stoiberite (Cu5V2O10): theory against experiment

Density: calculated: r2SCANh 4.87 g/cm³; r2SCAN+U+rVV10 5.02 g/cm³; DFT-r2SCAN 4.83 g/cm³; r2SCAN+U 4.88 g/cm³ | expt.: 5 g/cm³ (stoiberite, synthetic, specific gravity); 4.96 g/cm³ (stoiberite, calculated from X-ray cell)
Volume: calculated: DFT-r2SCAN 11.71 Å³/atom; r2SCAN+U+rVV10 11.27 Å³/atom; r2SCANh 11.63 Å³/atom; r2SCAN+U 11.6 Å³/atom | expt.: 11.50 Å³/atom (diffraction)